Simulation summary

YZnGa (P63/mmc)
functional: r²SCAN
cell volume per atom: 20.1 Å^3/atom

GdO16V4Y3 (#21)
functional: r2SCAN+U
cell volume per atom: 13.4 Å^3/atom

bct In
functional: r²SCAN
cell volume per atom: 26.3 Å^3/atom
measured: volume 25.49 Å³/atom (diffraction)

BaGa2GeS6 (#1)
functional: HSE06
cell volume per atom: 23.9 Å^3/atom